When NbW2S5Te (P3m1) is calculated with SCAN+rVV10, the atomic volume is 19.6 Å³ per atom. When In6IrO12 (R-3) is calculated with MACE-MPA-0+D3(BJ) (machine-learned potential), the atomic volume is 12.5 Å³ per atom. We ran r²SCAN on MoAs (Cmcm) and found that its atomic volume is 15.8 Å³ per atom. When Sc3Se2S2 (C2/m) (-1% [010] uniaxial strain) is calculated with PET-OMat-S (machine-learned potential), the atomic volume is 22.3 Å³ per atom. When BaMgZn2 (R3m) (-1% uniaxial strain along [0001]) is calculated with r²SCAN+SOC, the atomic volume is 27.3 Å³ per atom. When Sn2NiPd4Au (Amm2) is calculated with GGA-PBEsol, the atomic volume is 15.6 Å³ per atom. We ran HSE06 on TaCu3Al2 (P63/mmc) and found that its atomic volume is 13.8 Å³ per atom. When Hg4MgSeTe4 (R3m) is calculated with PET-OMat-S+D3(BJ) (machine-learned potential), the atomic volume is 33.6 Å³ per atom. We ran r²SCAN on Mn3Ga (Fm-3m) (remark: not the ground state) and found that its atomic volume is 14.6 Å³ per atom. When ordered In0.4Ga0.6P (Imm2) (+1.6% (100) biaxial strain) is calculated with r²SCAN+D4, the atomic volume is 22.6 Å³ per atom. When Pd2Rh2SbAs (P4mm) (-1% [110] uniaxial strain) is calculated with MACE-MPA-0 (machine-learned potential), the atomic volume is 16.9 Å³ per atom. We ran LDA+U on SrSiTaVO8 (P3) and found that its atomic volume is 13.6 Å³ per atom. When Pb4CdSe5 (I4/mmm) is calculated with r²SCAN, the atomic volume is 28.4 Å³ per atom. We ran r²SCAN on B19 RhMo (-1% (100) biaxial strain) and found that its atomic volume is 14.3 Å³ per atom. We ran MACE-MPA-0 (machine-learned potential) on PtCoF6 (P-31c) and found that its atomic volume is 12.9 Å³ per atom. In the lab, PtCoF6 (R-3) shows a volume of 12.46 Å³/atom (diffraction). When FeMn (C2/m) is calculated with r²SCAN, the atomic volume is 10.2 Å³ per atom. When HfZrSeO5 (Pm) (-1.5% uniaxial strain along [010]) is calculated with r²SCAN+D3(BJ), the atomic volume is 13.2 Å³ per atom. When Au6Si (R-3m) is calculated with r²SCAN, the atomic volume is 17.4 Å³ per atom. When CaF2 (Fm-3m) (-0.5% [111] uniaxial strain) is calculated with HSE06, the atomic volume is 13.6 Å³ per atom. When unstrained CaF2 (Fm-3m) is measured, the volume is 13.50 Å³/atom (100 K, diffraction). We ran vdW-DF-cx on V2ZrN (P4/nmm) and found that its atomic volume is 12.9 Å³ per atom. We ran r²SCAN+SOC on BiVTi2Zr4 (Amm2) and found that its atomic volume is 20.5 Å³ per atom. When HgGa4As4S (R3m) is calculated with r²SCAN, the atomic volume is 23.3 Å³ per atom. We ran rev-vdW-DF2 on TaZrS2Te2 (P3m1) (-3.6% [1-100] uniaxial strain) and found that its atomic volume is 23.8 Å³ per atom. When Sn2AuCu5 (Amm2) is calculated with GGA-PBEsol, the atomic volume is 14.8 Å³ per atom.